Mg2Nb2O7 in C2/m, #12, (1 1 0) facet, 10.4 Å thick layer
functional: HSE06
calculated band gap: 4.8 eV

IrAl3 in Cmcm, (001) surface, 4.2 Å film
functional: MS-B86bl
calculated band gap: 0.0 eV

RbMgBi in P4/nmm
functional: SCAN+rVV10
calculated band gap: 0.5 eV

Sc5NO5 in C2/m, (100) surface, 4.7 Å film
functional: r²SCAN
calculated band gap: 0.0 eV

MgCu2Zn4 in R-3m
functional: HSE06
calculated band gap: 0.0 eV

YRh2B2C in I4/mmm, #139, (1 0 0) facet, 7.5 Å thick layer
functional: r2SCAN+SOC
calculated band gap: 0.0 eV

GeSbTe in Pnna, #52, ultrathin sheet, 2 monolayers
functional: r2SCAN+D3(BJ)
calculated band gap: 1.3 eV

In2Ga2Te3S3 in Cm
functional: HSEsol
calculated band gap: 0.9 eV

Be2Zn3SSe4 in I-4m2, #119
functional: HISS
calculated band gap: 3.5 eV

YCo2Ga2 in I4/mmm, #139, (1 0 0) facet, 4.0 Å thick layer
functional: HSEsol
calculated band gap: 0.0 eV

LiCu2AgO4 in Pmm2, #25
functional: HISS
remark: doubtful: a missing or small moment may come from starting with too little spin, or none
calculated band gap: 0.0 eV

BaIrRhB2 in I-4m2, #119, (1 0 0) facet, 5.8 Å thick layer
functional: LDA
calculated band gap: 0.0 eV

Pt4Au, film, in (101) orientation,, ~10 Å slab cut parallel to {531} of the cubic parent structure, with Cu occupying the outermost Pt sites
functional: HSE06
calculated band gap: 0.0 eV

ScPd2Cu in I4/mmm, #139, (1 0 0) facet, 6.0 Å thick layer
functional: HSEsol
calculated band gap: 0.0 eV

Hg2Zn3S5 in Cm, #8
functional: M06-SX
calculated band gap: 1.8 eV

Rb2CuCl2Br2 in Cmce
functional: HSE06
calculated band gap: 2.4 eV
experimental value: optical gap 1.88 eV (powder, called the band gap by the source)

Ca3SiO4Br2 in P-1, (010) surface, 14.6 Å film
functional: GAM
calculated band gap: 3.9 eV

V4Ru4Ni5 in I4/m, (100) surface, 9.2 Å film
functional: HISS
calculated band gap: 0.0 eV

NbNi3 in Pmmn, #59
functional: mTASK
calculated band gap: 0.0 eV

K2NiO2, film, in (110) orientation,, approx. thickness 11 Å, Co instead of the outermost Ni
functional: HSE06
calculated band gap: 3.4 eV

Pd3Au4Cu in C2/m, #12, (0 1 0) facet, 8.0 Å thick layer
functional: r2SCAN+SOC
calculated band gap: 0.0 eV

Rb2AgAuH6 in I4/mmm, #139, (1 0 0) facet, 8.7 Å thick layer
functional: LAK
calculated band gap: 3.0 eV

Pd8AuSn2 in Immm, #71
functional: HSE06
calculated band gap: 0.0 eV

KTlS in P21/m, #11
functional: r²SCAN
calculated band gap: 1.9 eV

Ge2STe in P21/m, #11, (1 1 0) facet, 13.1 Å thick layer
functional: HSE06
calculated band gap: 1.2 eV

nickel diselenide (NiSe2) in P-3m1, #164
functional: PBEsol+DMFT
calculated band gap: 0.0 eV

MgZnTe2 in Pnma, #62, (0 0 1) facet, 11.5 Å thick layer
functional: N12-SX
calculated band gap: 2.6 eV

Ru3Ir in Imm2, #44, (1 0 0) facet, 6.8 Å thick layer
functional: PBEsol
calculated band gap: 0.0 eV

Co3NiSiGe in Pmn21, #31, (1 0 0) facet, 5.5 Å thick layer
functional: HSE06
calculated band gap: 0.0 eV

Rb2TeO2F4 in I4/m, #87, (1 0 1) facet, 15.3 Å thick layer
functional: r2SCAN+D4
calculated band gap: 4.1 eV

Ta2Mo2S3Se5 in Cm
functional: r2SCAN+D3(BJ)
calculated band gap: 0.0 eV

Au2InSn in Pmmn, #59
functional: HSE06
calculated band gap: 0.0 eV